First-principles data

Crystal  Space group  System  Theory  Result  observed
beta-ZrSi  Cmcm  -  r²SCAN+SOC  volume per atom 18 Å³ per atom  volume = 17.49 Å³/atom (diffraction)
trigonal Cr1 N1 Ti2  P-3m1  -  r²SCAN  elastic stiffness c33 271.3 GPa; elastic stiffness c44 75.39 GPa; frequency of the highest optical mode at Γ in the computed cell 566.7 cm-1; largest local spin magnetic moment μ_spin 3.033 Bohr magnetons; polycrystalline Poisson's ratio ν (Hill average) 0.205; longitudinal wave velocity of the polycrystalline aggregate 7.089 km/s  -
tetragonal ordered Zn0.5Cd0.5O  P4/mmm  uniaxial strain ∥ [001]: +1.2%  PBEsol+U  volume per atom 11 Å³ per atom  -
orthorhombic O2 Si1  C2221  at 4 GPa  DD-r²SCANH  theoretical Eg (direct) 10.45 eV  O2 Si1 (P42/mnm) at ambient pressure: optical gap = 8.75 eV (single crystal, 290 K, optical absorption threshold)
trigonal Ba2 Br1 H3  P-3m1  +4.5% shear deformation between [11-20] and [1-100]  evGW@r²SCAN  theoretical Eg (direct) 4.843 eV  -
tetragonal B2 Ga1 N2 P1  I-4m2  biaxial ε∥ = +2.4%, (001) plane  PBEsol+D3  volume per atom 10 Å³ per atom  -
orthorhombic Ba1 Ca1 O6 Sn2  Imm2  -  PBEsol  electron effective mass 0.34 m₀  -
trigonal Fr1 Li3 S2  P-3m1  -  r²SCAN+SOC  volume per atom 34 Å³ per atom  -
CdSnAsSb  R3m  -  PBEsol  volume per atom 31 Å³ per atom  -
orthorhombic Al5 Ta1 Ti2  Pmmm  -  r²SCAN  volume per atom 16 Å³ per atom  -
orthorhombic B3 P2 Sb1  Imm2  uniaxial strain ∥ [100]: +1.2%  DD-RSH-CAM  theoretical Eg 1.2 eV  -
cubic Mo2 Nb1 Ti1  Fm-3m  -  PET-OMAD-S (machine-learned potential)  volume per atom 16 Å³ per atom  -
hexagonal Pd1 Sb2 Ti6  P-62m  -  HISS+SOC  density of states within about 0.2 eV of the Fermi energy 0.540 states/eV per atom  -
tetragonal Al1 Au5 Cd1  P4/mmm  -  r²SCAN+SOC  enthalpy of formation -0.2 eV per atom  -
Ti2MoCu  Fm-3m  -  AM05  density of states within about 0.2 eV of the Fermi energy 0.776 states/eV per atom; Fermi velocity averaged over the Fermi surface 3.730 10⁵ m/s  -
orthorhombic Al2 Ni1  Cmmm  -  optB86b-vdW  density of states within about 0.2 eV of the Fermi energy 0.413 states/eV per atom  -